Computed values

| Compound | Space group | System | experimental value | Method | Result |
|---|---|---|---|---|---|
| MgSc3O | Pm-3m | neutral Mg-on-Sc antisite, 40-atom cell | - | OFR2 | density of states within about 0.4 eV of the Fermi level 0.679 states/eV per atom |
| orthorhombic Bi₂OS₂ | Cmme | phosphorus on the sulfur site (P_S) (4-fold site), sublattice concentration 1/12 | - | rVV10 | substitution energy 1.96 eV |
| tetragonal InZrN₂ | P4/nmm | - | - | r²SCAN | lattice constant a 3.233 Å; lattice constant c 9.487 Å; density 7.837 g/cm³; mean distance to the nearest neighbour 2.288 Å; mean distance from Zr to its 6 nearest neighbours 2.321 Å |
| tetragonal Al₂Ru₅Ta₂Ti | P4/mmm | iron on the ruthenium site (Fe_Ru) (next to 8 Al), 20% Fe doping | - | WC | density of states within about 0.4 eV of the Fermi level 0.573 states/eV per atom |
| cubic PdGeTe | P2₁3 | neutral tellurium-on-germanium antisite defect (Te_Ge), 24-atom supercell, referenced to the pure elements | - | r²SCAN | formation energy 0.08 eV |
| tetragonal Ba₂S | P4/nmm | selenium on the sulfur site (Se_S), sublattice concentration 1/8 | - | r²SCAN+SOC | density of states within about 0.4 eV of the Fermi level 0.764 states/eV per atom |
| IrCo7Ni2 | C2/m | - | - | r²SCAN | density of states within about 0.2 eV of the Fermi level 1.023 states/eV per atom; spin polarisation near the Fermi level -66.21 %; largest spin moment on one atom 1.916 μB |
| SrSc4Zn5 | P4/mmm | - | - | r²SCAN | volume 20.1 Å³ per atom |
| tetragonal K₂SCl₄Br₂ | I4/m | (101) slab, film thickness 22.7 Å | - | HSEsol | electron affinity 4.08 eV |
| LaNi3Cu2 | P6/mmm | Co substituting for Cu, 1 in 12 | - | GGA-PBEsol | density of states within about 0.4 eV of the Fermi level 0.779 states/eV per atom; spin polarisation near the Fermi level -9.41 %; net spin moment of the cell 1.312 μB; largest spin moment on one atom 0.772 μB |
| HfS2 | I41/amd | Sb substituting for S, 1 in 16 | undoped HfS2 (1T, CdI2-type, P-3m1): band gap = 1.99 eV (300 K, optical absorption) | r²SCAN | calculated widest gap near the Fermi level 0.255 eV; calculated gap between filled and empty levels 0.000 eV |
| tetragonal Al₃ZnRu₂ | P4/mmm | - | - | r²SCAN | density of states within about 0.4 eV of the Fermi level 0.272 states/eV per atom |
| monoclinic SrTeF₆ | C2/m | (100) slab, film thickness 8.9 Å | - | HISS+SOC | calculated smallest direct gap 6.954 eV |
| orthorhombic VTi₂Si₃ | Amm2 | - | - | PET-OMat-S (machine-learned potential) | shear modulus (Hill average) 72.19 GPa; Young's modulus (Hill average) 185.7 GPa; Poisson's ratio (Hill average) 0.286; longitudinal speed of sound in a polycrystal 7.282 km/s; transverse speed of sound in a polycrystal 3.986 km/s; elastic Debye temperature 548.2 K |
| tetragonal InCr₂Te₄ | I4₁/amd | tin on the chromium site (Sn_Cr), sublattice concentration 1/8 | - | HSE | substitution energy 1.19 eV |
| Na2LaSbTe3S | Pm | - | - | r²SCAN+D3(BJ)-ATM | formation energy -1.19 eV per atom |